First-principles data

| compound | symmetry | functional | formation energy from the elements [eV/atom] | lab value |
|---|---|---|---|---|
| K3Ta2AsSe11 | Cc | PBE0 | -0.83 | - |
| A15 AuZr₃ | - | PET-OMat (a learned potential that was trained on PBE), at its own relaxed structure and not DFT's | -0.36 | - |
| AsSeI | P21/c | r²SCAN+D4 | -0.18 | - |
| La4Cu6MnS10 | P-1 | revPBE | -1.15 | - |
| corundum-type rhodium(III) oxide | - | MS2 | -0.94 | Rh2O3 (phase not stated): formation enthalpy -383 kJ/mol (298 K) |
| C15 Pt₂La | - | BEEF-vdW, with its ensemble's spread | -1.07 | - |
| B2 AlIr | - | DFT (r2SCAN) | -1.04 | formation enthalpy -185 kJ/mol (give or take 0.018, by direct synthesis calorimetry) |
| Os₄LaSb₁₂ | Im-3 | hybrid DFT (HSE06) | -0.31 | - |